Computed values

compound, symmetry, system, method, remark, result, measured
CaIrP, -, "(100) surface slab, about 8 Å thick (on the ordered crystal's own axes)", HSE06, -, density of states within about 0.2 eV of the Fermi level 0.372 states/eV per atom, -
Mg2Pt9Sb, P4/mmm, "Li substituting for Mg, 1 in 8", PBEsol, -, density of states within about 0.4 eV of the Fermi level 0.610 states/eV per atom, -
La6Mn2InGaS14, P3, -, MACE-MPA-0 (machine-learned potential), not the ground state, transverse speed of sound in a polycrystal 2.276 km/s; elastic Debye temperature 262.8 K, -
Ga₂ZnZr, "P4/mmm, no. 123", "neutral point defect v_Zn, 32-atom cell, from the pure elements", r2SCAN, doubtful, formation energy 0.69 eV, -
BeSb₂, "C2/c, no. 15", "point defect Se_Sb (site 2 of 5), 1 in 32", r2SCAN+D3(BJ)-ATM, -, calculated gap between filled and empty levels 0.000 eV, -
(110)-oriented AuCaIn₂ surface, "Cmcm, no. 63", 8.4 Å film, HISS+SOC, -, work function 3.16 eV, -
Re₈Sc₃U, "P3m1, no. 156", -, r2SCAN, doubtful, formation energy -0.27 eV/atom, -
PdGeS3, -, "In substituting for Pd in a sheet, 1 in 4", PBEsol, -, lattice constant a 3.491 Å; lattice constant b 5.992 Å; mean distance from the doped site to its 4 nearest neighbours 2.567 Å, -
IrRu₅Ti₆, "Immm, no. 71", -, PBEsol, -, volume 14.2 Å³/atom, -
yttrium dicarbide, "C2/m, no. 12", "point defect B_C (next to 1 C), 1 in 16", PBEsol, -, density of states within about 0.4 eV of the Fermi level 0.211 states/eV per atom, -
cobalt monoboride, "Pnma, no. 62", -, r2SCAN, -, lattice constant a 5.114 Å; lattice constant b 3.045 Å; lattice constant c 3.881 Å; density 7.666 g/cm³; mean distance to the nearest neighbour 1.950 Å; mean distance from Co to its 7 nearest neighbours 2.094 Å, "a = 5.243, b = 3.037, c = 3.948 Å (diffraction, on the paper's own axes), density = 7.32 g/cm³ (orthorhombic)"
GeRu₆Si₅, "Pmmm, no. 47", "neutral point defect v_Si (site 1 of 3), 24-atom cell, from the pure elements", PET-OMat-S (machine-learned potential), -, formation energy 1.63 eV, -
(110)-oriented MgRh₂Si surface, "Fm3̄m, no. 225", 10.5 Å film, LDA (VWN), doubtful, density of states within about 0.2 eV of the Fermi level 0.370 states/eV per atom, -
(110)-oriented CrMn₂Si surface, "P4/mmm, no. 123", 3.9 Å film, PBEsol, doubtful, work function 4.86 eV, -
PtTeSe4, -, "neutral Pt-on-Se antisite (next to 2 Pt and 1 Te) in a sheet, 36-atom cell, from the pure elements", PBEsol, -, formation energy 1.70 eV, -
(010)-oriented IrRh surface, "Pmmn, no. 59", 11.4 Å film, HSE06, doubtful: it includes the strain energy of another functional's geometry, surface energy 3.04 J/m2, -
Sr3CaZr4N8, C2/m, -, HSE06, doubtful: the cell and its end members may not have kept one structure, energy of mixing from CaZrN2 and SrZrN2 in the Imma structure 35.87 meV/atom, -
(101̄1)-oriented neodymium oxysulfide surface, "P3̄m1, no. 164", 9.0 Å film, PBEsol, -, net magnetic moment 1.20 μB/atom, -
Ge₂Hf₂Ti, "P4/mbm, no. 127", "neutral point defect Cᵢ, 30-atom cell", r2SCAN+SOC, -, density of states within about 0.4 eV of the Fermi level 0.583 states/eV per atom, -
Ag₂Cl₄Zn, "I4̄, no. 82", "point defect Se_Cl, 12.5% Se", PBEsol, "doubtful: the cells may differ in a second way, such as a distortion that only some of them made, so their differences needn't come from the stated change", largest spin moment on one atom 0.351 μB, -
RuSe₈Ta₃, "Cm, no. 8", "point defect Sb_Se (site 3 of 4), 1 in 16", HSE06, doubtful: it includes the strain energy of another functional's geometry, substitution energy 2.11 eV, -
Mg2IrZn2, C2/c, -, r2SCAN+SOC, -, density of states within about 0.2 eV of the Fermi level 0.367 states/eV per atom, -
(010)-oriented Hg₄MgSTe₄ surface, "Imm2, no. 44", 9.1 Å film, PET-OMat-S (machine-learned potential), -, surface energy 0.11 J/m2, -
orthorhombic PtSi, Pnma, "Ag substituting for Pt, 1 in 16", r2SCAN+rVV10, -, substitution energy 2.42 eV, -
CCrNW, "P3m1, no. 156", -, PBEsol+SOC, -, density of states within about 0.2 eV of the Fermi level 0.512 states/eV per atom, -
AlAsInSb, "P3m1, no. 156", "neutral point defect In_Al, 36-atom cell", r2SCAN, -, mean outward shift of the defect site's first shell of neighbours 0.127 Å; largest shift of a host atom 0.128 Å, -
Cd2Hg2SSe3, R3m, "P substituting for Se (next to 3 Cd and 1 Hg), 1 in 12", optB88-vdW, doubtful: it includes the strain energy of another functional's geometry, substitution energy 1.56 eV, -
Sb₂SnTe₄, "R3̄m, no. 166", -, optB88-vdW, -, calculated gap between filled and empty levels 0.199 eV, -
scheelite-type CaMoO4, I41/a, "As substituting for O, 1 in 16", HSE06, -, calculated widest gap near the Fermi level 1.356 eV; calculated gap between filled and empty levels 1.356 eV; net spin moment of the cell 1 μB; largest spin moment on one atom 0.355 μB, "undoped CaMoO4 (tetragonal scheelite, I41/a): band gap = 4.5 eV (single crystal, optical absorption)"
CdNaTe₂Tl, "C2/m, no. 12", "neutral point defect v_Tl, 30-atom cell, from the pure elements", PBEsol, -, formation energy 1.12 eV, -
B₆Cr₅, "Cmmm, no. 65", -, PBEsol, -, density of states within about 0.4 eV of the Fermi level 0.654 states/eV per atom, -
Ba2SrCaS4, P2/m, "P substituting for S (next to 3 Ba, 1 Ca and 2 Sr), 1 in 16", BEEF-vdW, -, net spin moment of the cell 0.993 μB, -